Simulation summary

Task: estimate the GGA-PBEsol result for BaRh3Sn2 (space group P6/mmm) (-3% biaxial strain in the (11-20) plane, other dimensions held).
Answer: density of states N(E) averaged over approximately E_F ± 0.2 eV 0.305 states/eV per atom, energy difference ΔE with respect to the unstrained lattice 39.78 meV atom⁻¹ and average in-plane stress (tensile positive) -11.22 GPa

Q: What does r2SCAN+rVV10 give for Ga5B3N7P (space group P3m1)?
A: The density of states N(E) averaged over approximately E_F ± 0.4 eV is 0.092 states/eV per atom.

Q: What does GGA-PBEsol give for Mg2CuInS4 (space group I-42m) (remark: doubtful)?
A: The reciprocal of the direction-averaged inverse hole effective mass is 0.594 mₑ.

As measured, unstrained ScP (Fm-3m) has a volume of 18.74 Å³/atom (diffraction).
Task: estimate the r²SCAN result for ScP (space group P-6m2) (+1.5% uniaxial strain parallel to [11-20]).
Answer: cell volume per atom 20 Å^3/atom